## La4Pd12Ge (Im-3m)
r²SCAN results
shear modulus: 24.2 GPa
Young's modulus: 68.1 GPa
Poisson ratio: 0.41
density: 9.93 g/cm³
hydrostatic bulk modulus: 123 GPa
universal anisotropy index: 0.25

## Rh2MoO6 (P42/mnm)
r²SCAN results
permittivity at 633 nm (ε1): 3.2
permittivity at 633 nm (ε2): 18

## rhombohedral N1 Na1 O1 Th1 (R-3m, no. 166)
r²SCAN results
electron density of states mass: 0.51 m_e
effective density of conduction states at 300 K: 9.2e+18 per cm³
distance to the next conduction band: 1.21 eV
hole mass: 1.2 m_e
hole density of states mass: 3.8 m_e
effective density of valence states at 300 K: 1.9e+20 per cm³

## monoclinic Mg1 Pd1 Sn3 (C2/m, no. 12)
r²SCAN results
electrons per atom (filled shells, Pd 4d): 9.4
band centre from the Fermi level (filled shells, Pd 4d): -3.80 eV
electrons per atom (filled shells, Sn 5s): 1.6
band centre from the Fermi level (filled shells, Sn 5s): -7.00 eV
electrons per atom (filled shells, Sn 5p): 2.6
band centre from the Fermi level (filled shells, Sn 5p): -3.12 eV

## tetragonal Rb2NaCmF6 (I4/m, no. 87)
r²SCAN results
nearest neighbours (Cm–F): 2.26 Å
nearest neighbours (Na–F): 2.28 Å
nearest neighbours (Rb–F): 2.89 Å

## tetragonal Ti7 Zn1 (I4/mmm, no. 139)
r²SCAN results
states at the Fermi level: 1.12 per eV per atom

## orthorhombic As2 Co1 La1 (Cmmm, no. 65)
r²SCAN results
mean Bader charge (La): 1.58 e
mean Bader charge (Co): 0.03 e
mean Bader charge (As): -0.81 e

## orthorhombic Ge1 K4 Si1 Zn2 (Amm2, no. 38)
r²SCAN results
nearest neighbours (Zn–Si): 2.35 Å
nearest neighbours (Zn–Ge): 2.40 Å
nearest neighbours (K–K): 3.50 Å

## cubic Li1 O3 Ta1 (P213, no. 198)
r²SCAN results
distance to the next valence band: 0.00 eV

## orthorhombic C5H6IN3O2 (P212121, no. 19)
r²SCAN+rVV10 results
volume: 11.9 Å³ per atom
measured: volume = 12.28 Å³/atom (173 K, diffraction)

## MnCo3 (Pmmn)
r²SCAN results
permittivity at 633 nm (ε1): -5.1
permittivity at 633 nm (ε2): 25

## orthorhombic Co1 Cs1 O3 Yb1 (Cmcm, no. 63)
r²SCAN+U results
hole mass (along a): 1.6 m_e
hole mass (along c): 1.9 m_e

## cubic Fe1 Ga1 Mn1 Ta1 (F-43m, no. 216)
r²SCAN results
states at the Fermi level per eV per atom of its element (Ta 5d): 0.35
states at the Fermi level per eV per atom of its element (Mn 3d): 0.25
states at the Fermi level per eV per atom of its element (Fe 3d): 0.37
states at the Fermi level per eV per atom of its element (Ga 4s): 0.012
states at the Fermi level per eV per atom of its element (Ga 4p): 0.12

## cubic Pd1 Pt1 Sc1 Zr1 (F-43m, no. 216)
r²SCAN results
calculated band gap: 0.00 eV

## Hf2Si (P63/mmc)
r²SCAN results
mean Bader basin volume (Hf): 16.2 Å³
mean Bader basin volume (Si): 22.2 Å³

## tetragonal Ca1 In8 (I4/mmm, no. 139)
r²SCAN results
mean Bader basin volume (Ca): 15.4 Å³
mean Bader basin volume (In): 27.7 Å³

## monoclinic As4 Hf1 Y2 Zr1 (P2/m, no. 10)
r²SCAN results
bulk modulus: 104 GPa

## tetragonal Ga1 Nb1 O6 V1 (P42nm, no. 102)
r²SCAN+U results
mean Bader basin volume (Ga): 6.9 Å³
mean Bader basin volume (Nb): 8.8 Å³
mean Bader basin volume (V): 6.9 Å³
mean Bader basin volume (O): 11.9 Å³

## orthorhombic Al1 La2 Ru2 (Immm, no. 71)
r²SCAN results
interband ε2 (0.5 eV): 35
interband ε2 (0.75 eV): 42
interband ε2 (1 eV): 31
interband ε2 (1.25 eV): 30
interband ε2 (1.5 eV): 23
interband ε2 (2 eV): 21

## tetragonal Ag1 F4 Sr1 (I41/a, no. 88)
r²SCAN results
elastic constant (C16): 7.4 GPa

## tetragonal Si2 Ta1 Ti2 (P4/mbm, no. 127)
r²SCAN results
formation energy: -0.79 eV per atom

## tetragonal Co1 Fe3 Si4 Y2 (P-4m2, no. 115)
r²SCAN results
calculated band gap: 0.00 eV

## orthorhombic Na2 Pt1 S2 (Cmc21, no. 36)
r²SCAN results
mean Bader charge (Na): 0.86 e
mean Bader charge (Pt): 0.02 e
mean Bader charge (S): -0.87 e

## Y2MnHfO6 (P21/c)
r²SCAN+U results
mean spins with what they induce (Mn): 5 μB

## rhombohedral As1 O1 Y2 (R-3m, no. 166)
r²SCAN results
daylight through a 10 nm film: 54 %
width of hyperbolic range: 0.00 eV
mean interband ε2 from 800 to 2500 nm: 8.4

## monoclinic ZnCm2TiO6 (P21/c, no. 14)
r²SCAN results
mean Bader basin volume (Zn): 8.4 Å³
mean Bader basin volume (Cm): 16.3 Å³
mean Bader basin volume (Ti): 6.7 Å³
mean Bader basin volume (O): 12.0 Å³

## tetragonal Ba1 Ca1 Ru2 Si2 (P4mm, no. 99)
r²SCAN results
interband ε2 (3 eV): 7.7
interband ε2 (5 eV): 6.3

## CsRbNpF6 (P-31c)
r²SCAN+U results
volume: 24.9 Å³ per atom

## tetragonal Hf3 Mn1 Ru4 (P4/mmm, no. 123)
r²SCAN results
sizes of spin moments (with spin-orbit coupling, Mn): 3.85 μB

## orthorhombic As1 Ru1 Ti1 (Ima2, no. 46)
r²SCAN results
log moment slope with log volume: 2.42
hydrostatic bulk modulus: 201 GPa

## orthorhombic Ac1 Bi1 F8 Na2 (Pmmm, no. 47)
r²SCAN results
quadrupole coupling size (Bi): 58.5 MHz
highest NQR line (Bi): 9.54 MHz
field gradient Vzz (Ac): 7.08 ×10²¹ V/m²
field gradient's asymmetry (Ac): 0.87

## cubic Bi1 Rh4 Sb12 (Im-3, no. 204)
r²SCAN results
absorption of a small sphere in water (400 to 700 nm): 8.0 μm²/μm³
absorption of a small sphere in water (700 to 1350 nm): 3.5 μm²/μm³